We ran HSE03 on orthorhombic ZrSi3O8 (Fmm2, No. 42) and found that its calculated band gap is 6.13 eV.
We ran DFT (PBE) on a two-dimensional structure of chromium sulfur bromide (CrSBr) and found that its calculated band gap is 0.44 eV.
When a two-dimensional structure of orthorhombic ordered Zr0.75Ti0.25Se2 (Pmm2, No. 25) (1 ML) is calculated with HSE03 (remark: doubtful: differences from other cells or methods may come from unequal k-meshes, smearings or other settings), the calculated band gap is 0.99 eV.
When InGaN2 (P3m1) is calculated with HSE06@PBE, the calculated band gap is 1.37 eV. In the lab, In0.5Ga0.5N (alloy, wurtzite, P63mc) shows a band gap of 1.75 eV (film, 295 K, optical absorption).